Computed values

Crystal; Space group; Case; Method; Result; expt.
w-BN; P63mc, hexagonal; -; rev-vdW-DF2; "lowest optical phonon frequency at Γ (imaginary shown as negative) 470.4 cm⁻¹; Tr(κL)/3 at 300 K 655.7 W m-1 K-1; phonon thermal conductivity perpendicular to the c-axis at 300 K 670.9 W m-1 K-1; c-axis phonon thermal conductivity κph at T = 300 K 625.3 W m-1 K-1; mean phonon thermal conductivity κph at 300 K, excluding phonon-isotope scattering 1231 W m-1 K-1"; "BN (hexagonal, P63/mmc): thermal conductivity = 3 W/(m K) (along c, approximate value); BN (phase not stated): thermal conductivity = 390 W/(m K) (in the basal plane, 300 K, pyrolytic, parallel to layers, 95.6% dense); BN (zinc blende, F-43m): thermal conductivity = 7.4 W/(cm K) (300 K, highest experimentally achieved)"
half-Heusler ScNiSb; F-43m; at 7.5 GPa; LDA (VWN); mh* (harmonic average over directions) 0.374 m₀; -
intermetallic WMo3; P4/mmm, tetragonal; -; LDA; "electronic density of states near the Fermi level (within about 0.2 eV) 0.576 states/eV per atom; Fermi-surface average of vF 6.071 10⁵ m/s"; -
SrSe; Fm-3m; on the lattice of SrS; GW (G₀W₀@PBE); calculated band gap 3.11 eV; unstrained SrSe (NaCl type, Fm-3m): band gap = 3.81 eV (single crystal, 2 K, indirect, X conduction band to Γ valence band)
rock-salt MgS; Fm-3m; -3% uniaxial strain along [110]; PW91; calculated band gap 2.68 eV; -
cubic ZrN; -; +3.6% (001) biaxial strain; PBEsol; "electronic density of states near the Fermi level (within about 0.2 eV) 0.341 states/eV per atom; Fermi-surface average of vF 9.833 10⁵ m/s; directionally averaged bare plasma frequency 8.517 eV; basal-plane Drude plasma energy ħω_p 8.338 eV; free-carrier plasma energy in the c direction 8.863 eV; direction-averaged resistivity scaling figure of merit (ρ0λ) 6.924 10⁻¹⁶ Ω m²"; ZrN (Fm-3m): plasma energy = 8.08 eV (film, Drude-Lorentz fit to a published dielectric function), plasma energy = 7.35 eV (film, 295 K, Drude-Lorentz fit to published optical spectra)
CsCl-type RhY; -; -; PBE; calculated band gap 0.00 eV; -
intermetallic PtRu3; Pmmm, orthorhombic; same cell size and shape as PtCu3; WC; "electronic density of states near the Fermi level (within about 0.2 eV) 0.882 states/eV per atom; Fermi-surface average of vF 5.431 10⁵ m/s"; -